compound & symmetry & case & theory & result & experiment \\
\hline
tetragonal Ru2Si3 & P-4c2 & +0.75% biaxial strain in the (001) plane & DFT (PBEsol) & lattice constant a 5.592 Å; lattice constant c 8.793 Å; density 6.919 g/cm³; mean distance to the nearest neighbour 2.328 Å; shortest distance from Si to its first shell of neighbours 2.304 Å; longest distance from Si to its first shell of neighbours 2.431 Å & unstrained Ru2Si3 (tetragonal, P-4c2): density = 6.96 g/cm³ (300 K); unstrained Ru2Si3 (P-4c2): a = 5.526, c = 8.823 Å (diffraction) \\
Ga$_{2}$AlAs$_{3}$ & #44 & - & HSE06@PBE & calculated smallest direct gap 1.619 eV & - \\